Simulation summary

Formula  Symmetry  Case  Theory  Remark  Result  expt.
MgAl  P2/m  -0.5% uniaxial strain along [001]  DFT-r2SCAN  doubtful  density of states within about 0.2 eV of the Fermi energy 0.420 states/eV per atom  -
NiAs-type nickel(II) telluride  -  -  DFT-r2SCAN  -  density of states within about 0.2 eV of the Fermi energy 0.608 states/eV per atom; average electron speed at the Fermi level 4.896 10⁵ m/s  -
Ni2Cu5  C2/m  +3.6% biaxial strain in the (001) plane  DFT-r2SCAN  -  density of states within about 0.2 eV of the Fermi energy 0.518 states/eV per atom  -
vanadium monoselenide  P63/mmc, No. 194  -  DFT (LDA)  -  density of states within about 0.2 eV of the Fermi energy 1.045 states/eV per atom; average electron speed at the Fermi level 2.379 10⁵ m/s; electron spin polarization in an energy window around EF 44.27 %; largest local magnetic moment (spin contribution) 1.962 μ_B  -
Ti3ZrSi2Ge2  Pm, No. 6  (010) in-plane biaxial strain of +1.6%, no out-of-plane cell relaxation  DFT (LDA)  -  density of states within about 0.2 eV of the Fermi energy 0.452 states/eV per atom  -
CrNbO4  I-4m2  +2% biaxial strain in the (001) plane  DFT (LDA)  -  density of states within about 0.2 eV of the Fermi energy 0.105 states/eV per atom; electron spin polarization in an energy window around EF 65.83 %; largest local magnetic moment (spin contribution) 2.707 μ_B  -
iron(III) vanadate  Cmmm, No. 65  -  DFT-PBE  -  density of states within about 0.2 eV of the Fermi energy 0.640 states/eV per atom; electron spin polarization in an energy window around EF -70.22 %; largest local magnetic moment (spin contribution) 1.377 μ_B  FeVO4 (P-1): ordered moment 4.51 μB (for Fe, the largest of three sites, along the ellipse's major axis, at 2 K, by neutron diffraction)
TiGe  Fm-3m, No. 225  -  DFT-PBEsol  -  density of states within about 0.2 eV of the Fermi energy 0.304 states/eV per atom; average electron speed at the Fermi level 3.657 10⁵ m/s  -
CuZnS2  P-4m2  -1% biaxial strain in the (110) plane  DFT-PBE  -  density of states within about 0.2 eV of the Fermi energy 0.689 states/eV per atom; average electron speed at the Fermi level 3.227 10⁵ m/s; E_strain 0.898 meV/atom; mean in-plane stress σ∥ (positive = tensile) -0.637 GPa  -
ordered Ti0.5Zr0.5N  P4/mmm, No. 123  pressure: 2 GPa  DFT-r2SCAN  -  density of states within about 0.2 eV of the Fermi energy 0.409 states/eV per atom; average electron speed at the Fermi level 7.457 10⁵ m/s  -
Au  Fm-3m  -  LAK  -  density of states within about 0.2 eV of the Fermi energy 0.280 states/eV per atom; average electron speed at the Fermi level 14.23 10⁵ m/s; GH 11.59 GPa; aggregate Young's modulus Y (VRH) 33.48 GPa; elastic stiffness constant C11 110.2 GPa; elastic stiffness constant C12 95.62 GPa  shear modulus 29 GPa, Young's modulus 78 GPa (fcc), C11 201.6 GPa (single crystal, 0 K), C12 163.1 GPa (single crystal, 300 K, adiabatic)
Ge3PbC4  P3m1, No. 156  -  PBE+D3(BJ)  -  density of states within about 0.2 eV of the Fermi energy 0.497 states/eV per atom  -
RuCo2Si6  Immm, No. 71  -  DFT-r2SCAN  -  density of states within about 0.2 eV of the Fermi energy 0.429 states/eV per atom  -
NiPtFe2  Pmmm, No. 47  (010) in-plane biaxial strain of +1.6%  DFT-PBEsol  -  density of states within about 0.2 eV of the Fermi energy 0.661 states/eV per atom; average electron speed at the Fermi level 3.816 10⁵ m/s; electron spin polarization in an energy window around EF -48.63 %; largest local magnetic moment (spin contribution) 2.707 μ_B; E_strain 5.759 meV/atom; mean in-plane stress σ∥ (positive = tensile) 4.421 GPa  -
lanthanum monosulfide  Fm-3m, No. 225  lattice fixed to that of YS  DFT-PBEsol  -  density of states within about 0.2 eV of the Fermi energy 0.437 states/eV per atom; average electron speed at the Fermi level 8.544 10⁵ m/s  -
NbVCN  P3m1, No. 156  (0001) in-plane biaxial strain of -1.5%  DFT-PBEsol  -  density of states within about 0.2 eV of the Fermi energy 0.463 states/eV per atom; average electron speed at the Fermi level 3.740 10⁵ m/s; E_strain 9.821 meV/atom; mean in-plane stress σ∥ (positive = tensile) -10.87 GPa  -
Sn2Mn3V3  P-6m2, No. 187  (0001) in-plane biaxial strain of +1.6%  SCAN  doubtful  density of states within about 0.2 eV of the Fermi energy 0.723 states/eV per atom; electron spin polarization in an energy window around EF 13.47 %; largest local magnetic moment (spin contribution) 1.776 μ_B  -
Mn3Ni2AgP3  Amm2  +1.6% biaxial strain in the (001) plane, other dimensions held  RPBE  -  density of states within about 0.2 eV of the Fermi energy 0.702 states/eV per atom; electron spin polarization in an energy window around EF -25.64 %; largest local magnetic moment (spin contribution) 2.636 μ_B  -
Sc2V2GeSi  P4mm  +2% uniaxial strain along [100], other dimensions held  DFT (LDA)  -  density of states within about 0.2 eV of the Fermi energy 1.111 states/eV per atom; largest local magnetic moment (spin contribution) 0.000 μ_B  -
TiSSe  P3m1  -  DFT-r2SCAN  -  density of states within about 0.2 eV of the Fermi energy 0.182 states/eV per atom; average electron speed at the Fermi level 3.588 10⁵ m/s  -
InGaAsBi  Pmm2, No. 25  -  DFT-r2SCAN  doubtful  density of states within about 0.2 eV of the Fermi energy 0.050 states/eV per atom  -
TiFe2SrO6  R32, No. 155  -  AM05  not the ground state  density of states within about 0.2 eV of the Fermi energy 0.451 states/eV per atom; electron spin polarization in an energy window around EF -66.11 %; largest local magnetic moment (spin contribution) 2.587 μ_B  -
InLa2  P63/mmc, No. 194  (0001) in-plane biaxial strain of +3%  rSCAN  -  density of states within about 0.2 eV of the Fermi energy 1.428 states/eV per atom  -
Ni3Co4Fe  P3m1, No. 156  -  DFT-PBEsol  -  density of states within about 0.2 eV of the Fermi energy 1.127 states/eV per atom; electron spin polarization in an energy window around EF -61.21 %; largest local magnetic moment (spin contribution) 2.136 μ_B  -